## AgSnSeI in P3m1, No. 156
HSE06 results
computed least direct gap: 1.68 eV

## SnO in Iba2, No. 45
r2SCAN+rVV10 results
computed least direct gap: 2.42 eV
experimental value: SnO (P4/nmm): smallest direct gap 2.27 eV

## CaTe2 in Pa-3
HSE06 results
computed least direct gap: 2.64 eV

## K$_{2}$MgBr$_{4}$ in I4/mmm, No. 139
HSE06 results
computed least direct gap: 5.30 eV

## příbramite (CuSbSe$_{2}$)
HSE06+D3 results
computed least direct gap: 1.41 eV
density: 6.28 g/cm³

## NaInTe$_{2}$ in I4/mcm, No. 140
HSE06 results
computed least direct gap: 1.53 eV

## NaMgN in P4/nmm, No. 129
HSE06 results
computed least direct gap: 1.78 eV

## As$_{2}$P$_{2}$S$_{4}$ in C2/c, No. 15
HSE06 results
computed least direct gap: 2.92 eV

## ordered In$_{0.5}$Ga$_{0.5}$Br in Pmma, No. 51
HSE06 results
computed least direct gap: 1.59 eV

## ZnMoO$_{4}$ in P2/c, No. 13
HSE06 results
computed least direct gap: 3.55 eV
experimental value: band gap 3.22 eV (wolframite)

## AlSnSbO6 in P312
HSE06 results
computed least direct gap: 3.55 eV

## GaCl$_{3}$ in C2/m, No. 12
r2SCAN+D4 results
computed least direct gap: 4.79 eV

## NaBi2O2Cl3 in I4/mmm
HSE06 results
computed least direct gap: 3.08 eV

## RbCdScTe3 in Cmcm
r2SCAN results
computed least direct gap: 1.35 eV

## cubic GeTe in Fm$\bar{3}$m, No. 225
HSE06 results
computed least direct gap: 0.42 eV

## TeO$_{2}$ in P2$_{1}$/c, No. 14
HSE06 results
computed least direct gap: 3.72 eV
density: 5.24 g/cm³
experimental value: TeO2 (alpha-TeO2 (paratellurite), P41212): smallest direct gap 3.79 eV (powder, diffuse reflectance spectroscopy); TeO2 (paratellurite, P43212): density 6.018 g/cm³ (X-ray)

## LiAgO2 in Pnma
r2SCAN+rVV10 results
computed least direct gap: 1.15 eV

## Cs$_{2}$ZnSiTe$_{4}$ in P2/c, No. 13
HSE06 results
computed least direct gap: 2.10 eV

## BiAlTeO$_{6}$ in Pna2$_{1}$, No. 33
HSE06 results
computed least direct gap: 4.75 eV
computed band gap with spin-orbit coupling: 4.34 eV
density: 7.28 g/cm³
energy above competing phases: 57 meV/atom

## β-CdUO$_{4}$
HSE06 results
computed least direct gap: 3.90 eV

## Ti$_{2}$O$_{4}$·3H$_{2}$O in C2, No. 5
HSE06 results
computed least direct gap: 5.04 eV

## Ag$_{2}$ZrTeO$_{6}$ in R$\bar{3}$, No. 148
r2SCAN results
computed least direct gap: 2.42 eV

## Mg2Si in Fm-3m
HSE06 results
computed least direct gap: 2.57 eV
experimental value: smallest direct gap 2.17 eV

## ordered GeAs$_{0.5}$P$_{1.5}$ in Pnma, No. 62
r2SCANh results
computed least direct gap: 1.69 eV
density: 3.72 g/cm³

## LiCaN in Pnma, No. 62
r2SCAN results
computed least direct gap: 1.91 eV

## Li$_{2}$PtH$_{6}$ in Fm$\bar{3}$m, No. 225
HSE06 results
computed least direct gap: 5.64 eV

## OsGaAl in P4/nmm, No. 129
HSE06 results
computed least direct gap: 1.11 eV

## ordered W$_{0.75}$Mo$_{0.25}$SeS in P$\bar{6}$m2, No. 187
HSE06 results
computed least direct gap: 1.26 eV

## LiCaVO4 in Imma
r2SCAN results
computed least direct gap: 3.74 eV

## NiSbAs in Cc, No. 9
HSE06 results
computed least direct gap: 1.10 eV
computed band gap with spin-orbit coupling: 0.77 eV

## Tl$_{3}$OBr in P6$_{3}$/mmc, No. 194
HSE06 results
computed least direct gap: 1.84 eV
computed band gap with spin-orbit coupling: 1.64 eV

## ordered Cu$_{2}$Se$_{0.5}$S$_{0.5}$ in C222$_{1}$, No. 20
r2SCAN results
computed least direct gap: 1.04 eV